According to MACE-MPA-0 (machine-learned potential), Mn₂HgSn (Pmmm) ((100) plane strained biaxially by +1.5%) has an average volume per atom of 18.5 Å³/atom.

According to PET-OMat-S (machine-learned potential), CoCu₃ (R-3m) has an average volume per atom of 11.5 Å³/atom.

At the MACE-MPA-0 (machine-learned potential) level, L12 TiPt₃ (Pm-3m) shows an average volume per atom of 15.3 Å³/atom. As measured, it has a volume of 14.80 Å³/atom (diffraction).

According to PBE, GeSi2O6 (C222) (+1% uniaxial strain along [010]) has an average volume per atom of 14.9 Å³/atom.

According to SevenNet-l3i5 (machine-learned potential), WMoO₆ (Cmcm) has an average volume per atom of 14.6 Å³/atom.

According to r2SCAN, MnB₂ (manganese diboride) (P6/mmm) ((11-20) plane strained biaxially by -2.4%) (remark: not the ground state; doubtful) has an average volume per atom of 7.6 Å³/atom. In the lab, unstrained MnB2 (P6/mmm) shows a volume of 7.92 Å³/atom (diffraction).

According to GFN1-xTB (tight binding), SnGe3Si8 (P3m1) (+2% uniaxial strain along [0001]) has an average volume per atom of 23.5 Å³/atom.

According to PBE, SrAg₄PSb (R3m) has an average volume per atom of 22.3 Å³/atom.

At the EAM (force field) level, Fe₅Co₄Ni (Cmmm) ((001) plane strained biaxially by +1.6%) shows an average volume per atom of 11.5 Å³/atom.

At the PBEsol level, delta′-Ti2N (I41/amd) (-1.5% biaxial strain in the (001) plane) shows an average volume per atom of 12.1 Å³/atom. Measurements on unstrained Ti2N (I41/amd) find a volume of 12.58 Å³/atom (diffraction).

According to vdW-DF-cx, L11 PtCo (R-3m) (remark: not the ground state) has an average volume per atom of 13.2 Å³/atom. Experiment gives PtCo (P4/mmm) a volume of 13.34 Å³/atom (diffraction).

According to EAM (force field), TiTaW₂Mo₄ (P4/mmm) ((001) plane strained biaxially by +1.5%) has an average volume per atom of 16.5 Å³/atom.